At the MACE-MPA-0 (machine-learned potential) level, GeSi₇ (Amm2) shows a V/N of 21 A^3/atom. According to GGA-PBEsol, GaHgLa (P6̄m2) has a V/N of 24 A^3/atom. At the GGA-PBE level, Al₂Ga₃InAs₆ (C2) shows a V/N of 25 A^3/atom. According to MACE-MPA-0 (machine-learned potential), inverse perovskite AlSc₃C has a V/N of 18 A^3/atom. According to PET-OMat-S (machine-learned potential), HfSiGe₂ (P4̄m2) has a V/N of 25 A^3/atom. According to GGA-PBEsol, BeNaAs (P6₃/mmc) has a V/N of 18 A^3/atom. In experiments on it, the volume is 18.85 Å³/atom (diffraction). At the GGA-PBEsol level, CuPt-ordered GaInAs₂ (R3m) shows a V/N of 25 A^3/atom. According to GGA-PBE, GaSc₂Y₃N₆ (P3m1) has a V/N of 13 A^3/atom. According to SevenNet-0 (machine-learned potential), BaSi (Cmcm) has a V/N of 32 A^3/atom. In the lab, BaSi (Cmcm) shows a volume of 30.97 Å³/atom (diffraction). According to PBE+U, CsGaVO4 (Imm2) has a V/N of 20 A^3/atom. According to MACE-MPA-0 (machine-learned potential), MnCuSb (I4̄m2) (under biaxial strain of -1% in the (100) plane) has a V/N of 19 A^3/atom. At the PBE+D3(BJ) level, AuBr (P42/ncm) (-0.75% uniaxial strain along [100]) shows a V/N of 27 A^3/atom. Measurements on unstrained AuBr (P42/ncm) find a volume of 28.02 Å³/atom (diffraction).